tetragonal Ag1 Al1 O4 Si1 (space group I-4), at the lattice parameters of AgAlGeO₄ by HSE06 -> calculated band gap 3.2 eV
triclinic Ge1 Hg3 O4 (space group P1) by PBEsol+D3(BJ) -> calculated band gap 1.6 eV
tetragonal Ag1 Cu2 F8 Sc1 (space group I-4), +1.2% equibiaxial strain in (001) by MACE-MPA-0 (machine-learned potential) -> energy difference ΔE with respect to the unstrained lattice 1.412 meV atom⁻¹, ⟨σ_∥⟩ (tension positive) 1.466 GPa
orthorhombic B4 Co1 Ni7 (space group Cmm2) by r2SCAN -> mean atomic volume 9 Å³ per atom
alpha-N (space group Pa-3), -2.4% uniaxial strain along [110] by HSE06+D3(BJ) -> conduction-band effective mass 1.51 m_0
tetragonal Ni4 S4 Ti1 (space group I-42m) by MS1 -> mean atomic volume 16 Å³ per atom
orthorhombic As2 Fe1 Hf4 Zr2 (space group Amm2) by HSE12 -> calculated band gap 0.0 eV
orthorhombic Mo6 Ta1 (space group Fmmm) by PBEsol -> ΔH_f 0.0 eV atom⁻¹
triclinic ordered Zn₀.₈Hg₀.₂Se₀.₂Te₀.₈ (space group P1) by PBEsol -> conduction-band effective mass 0.06 m_0
monoclinic ordered MgGeS₁.₅Se₀.₅ (space group C2/m) by SevenNet-0 (machine-learned potential) -> mean atomic volume 19 Å³ per atom
trigonal Al2 Cu1 Pt3 (space group P3m1), at the lattice parameters of Ni₃CuAl₂ by PBEsol -> density of states within about 0.2 eV of the Fermi energy 0.444 states/eV per atom, polycrystalline shear modulus in the Voigt-Reuss-Hill approximation 144.7 GPa, Young's modulus E in the Hill approximation 393.2 GPa, second-order elastic constant C11 688.9 GPa, second-order elastic constant C12 361.4 GPa, second-order elastic constant C13 339.5 GPa
tetragonal Pb2 Se4 Sn1 Zn1 (space group P4/mmm) by PBEsol -> optical reflectivity at a wavelength of 589 nm 58.94 %, n(589 nm) 4.887, absorption index k at 589 nm 3.599, n(193 nm) 1.090, absorption index k at 193 nm 1.614
orthorhombic Ni1 P3 Si2 (space group Imm2), uniaxial [001] strain of -3% by r2SCAN -> unit-cell edge length a 3.546 Å, lattice constant b 11.17 Å, unit cell dimension c 5.127 Å, theoretical density 3.398 g/cm³, mean NN distance 2.195 Å, minimum first-shell distance around Si 2.235 Å; vs experimental value: Ni1 P3 Si2 (Imm2): a = 3.505, b = 11.071, c = 5.307 Å (X-ray diffraction, on the paper's own axes)
monoclinic Ag2 Au9 Pd1 (space group C2/m) by MACE-MPA-0 (machine-learned potential) -> polycrystalline shear modulus in the Voigt-Reuss-Hill approximation 26.80 GPa, Young's modulus E in the Hill approximation 75.09 GPa, Poisson's ratio (Voigt–Reuss–Hill average) 0.401, aggregate compressional wave velocity V_P 3.150 km/s, shear sound speed (polycrystalline) 1.282 km/s, Debye temperature from elastic constants 165.6 K
tetragonal Cd3 Fe1 Ni4 (space group P4/mmm), at the lattice parameters of FeNi₄Zn₃ by PBEsol -> mean NN distance 2.457 Å, mean distance between the cadmium site and the 12 closest atoms 2.565 Å
triclinic C₁₀H₈Br₂Cl₂N₂Pd (space group P-1) by HSE06+D3(BJ) -> calculated band gap 4.2 eV